Calculated properties

r²SCAN predicts that AuTl3Bi (C2/m) has an average volume per atom of 29.0 Å3/atom. GGA-PBEsol predicts that Ca3Ni2Sn7 (Cmmm) has an average volume per atom of 23.6 Å3/atom. GGA-PBEsol gives CrB-type ScSi (Cmcm) an average volume per atom of 17.6 Å3/atom. r²SCAN+rVV10 predicts that LaDyO3 (Pnma) has an average volume per atom of 15.1 Å3/atom. r²SCAN gives Ba4BiS2 (Cmcm) an average volume per atom of 39.6 Å3/atom. r²SCAN gives Ti3MnCo4 (Im-3m) an average volume per atom of 12.8 Å3/atom. r²SCAN+rVV10 predicts that NdSbTe (P4/nmm) has an average volume per atom of 29.7 Å3/atom. r²SCAN+U gives cubic BaFeO3 (Pm-3m) an average volume per atom of 12.4 Å3/atom. Measurements on BaFeO3 (R3m) find a volume of 13.08 Å³/atom (293 K, diffraction).